We ran GGA-PBEsol on the barium manganese oxide Ba₃Mn₂O₅ (Immm) (remark: not the ground state) and found that its V/N is 15.8 Å³/atom.
We ran r2SCAN+D4 on Ga₂AlN₂P (Imm2) (+1.5% biaxial strain parallel to (100)) and found that its V/N is 13.9 Å³/atom.
When the vanadium niobium phosphide VNbP₂ (Pmc2₁) is calculated with N12, the V/N is 13.9 Å³/atom.
When chalcopyrite zinc tin antimonide is calculated with PET-OMat-S+D3(BJ) (machine-learned potential), the V/N is 31.4 Å³/atom.
We ran GGA-PBEsol on Ga₂AlNP₂ (I4̄m2) (uniaxial strain ∥ [001]: -1.5%) and found that its V/N is 16.9 Å³/atom.
When Ga7NP6 (I-4m2) is calculated with GGA-PBEsol, the V/N is 18.6 Å³/atom.
When the magnesium platinum carbide Mg₂Pt₆C (Fm3̄m) is calculated with LDA, the V/N is 14.0 Å³/atom.
When zirconium molybdate (ZrMo₂O₈) (P3̄m1) is calculated with LDA, the V/N is 15.3 Å³/atom. When ZrMo2O8 (C2/c) is measured, the volume is 13.00 Å³/atom (diffraction).
We ran MACE-MPA-0 (machine-learned potential) on CdPb₅S₂Se₄ (P1) and found that its V/N is 28.7 Å³/atom.
When nickel monoboride (NiB) (Cmcm) is calculated with r²SCAN, the V/N is 7.9 Å³/atom. In the lab, it shows a volume of 8.02 Å³/atom (diffraction).
When TiMnCoSn intermetallic (F4̄3m) is calculated with r²SCAN, the V/N is 13.7 Å³/atom.
When tetragonal barium metaplumbate (-2% biaxial strain parallel to (100)) is calculated with PBE0, the V/N is 15.1 Å³/atom. Experimentally, unstrained BaPbO3 (C2/m) has a volume of 15.47 Å³/atom (diffraction).
We ran HSE on La₂YLuPSbBi₂ (Pm) and found that its V/N is 30.9 Å³/atom.
When the strontium gold arsenide Sr₂AuAs (R3̄m) is calculated with r²SCAN, the V/N is 32.5 Å³/atom.
When wurtzite boron phosphide (uniaxial strain ∥ [0001]: -0.8%) is calculated with r²SCAN, the V/N is 11.6 Å³/atom. Measurements on unstrained BP (F-43m) find a volume of 11.77 Å³/atom (diffraction).
We ran r²SCAN on WTaMo₄ intermetallic (Cmmm) and found that its V/N is 16.0 Å³/atom.
We ran GGA-PBEsol on the beryllium silver titanium sulfide BeAg₂TiS₄ (I4̄2m) (uniaxial strain ∥ [100]: -1%) and found that its V/N is 19.5 Å³/atom.
When ThCr2Si2-type BaRh2As2 (I4/mmm) is calculated with GGA-PBEsol, the V/N is 20.6 Å³/atom.
We ran vdW-DF3-opt2 on the sodium lanthanum thallium telluride NaLa₂TlTe₄ (P2/m) and found that its V/N is 35.7 Å³/atom.
When Cd₄SeS₂Te (Cm) is calculated with GGA-PBEsol, the V/N is 27.8 Å³/atom.
We ran GGA-PBEsol on zinc-blende gallium arsenide (F4̄3m) and found that its V/N is 22.7 Å³/atom. As measured, it has a volume of 22.59 Å³/atom (diffraction).
We ran HSE on Li₃Nb₂VCo₃Al₃ (Imm2) and found that its V/N is 12.4 Å³/atom.
When the cobalt zinc germanide Co₂Zn₂Ge (P3̄m1) (uniaxial strain ∥ [112̄0]: -2.4%) is calculated with GGA-PBEsol, the V/N is 13.0 Å³/atom.
When BeZn₅S₃Te₃ (P3m1) is calculated with vdW-DF3-opt1, the V/N is 22.7 Å³/atom.
We ran SCAN+rVV10 on SnSi2O6 (C2) and found that its V/N is 13.6 Å³/atom.
When the magnesium titanium oxide Mg₆TiO₈ (Fm3̄m) is calculated with GGA-PBEsol, the V/N is 10.0 Å³/atom.
We ran GGA-PBEsol on the magnesium cadmium zinc sulfide Mg₂Cd₂ZnS₅ (I4̄m2) and found that its V/N is 22.7 Å³/atom.
When Ga₆P₃NSb₂ (Cm) is calculated with HSE, the V/N is 21.1 Å³/atom.
We ran Tersoff (force field) on gallium nitride (GaN) (P4₂/mnm) (P = 4 GPa) and found that its V/N is 12.0 Å³/atom. Experimentally, GaN (P63mc) at ambient pressure has a volume of 11.52 Å³/atom (diffraction).
When alpha-cristobalite silica (-1% biaxial strain parallel to (100)) is calculated with non-SCC DFTB (tight binding), the V/N is 13.2 Å³/atom. Experiment gives unstrained SiO2 (P41212) a volume of 14.40 Å³/atom (338 K, diffraction).
We ran r2SCAN-L on the lanthanum hafnium niobium oxide LaHfNbO₆ (P3̄1c) (-1% biaxial strain parallel to (0001)) and found that its V/N is 14.1 Å³/atom.
We ran GGA-PBEsol on zinc-blende CdSe (F-43m) (-1.6% uniaxial strain along [111]) and found that its V/N is 28.1 Å³/atom. In the lab, unstrained CdSe (P63mc) shows a volume of 28.05 Å³/atom (diffraction).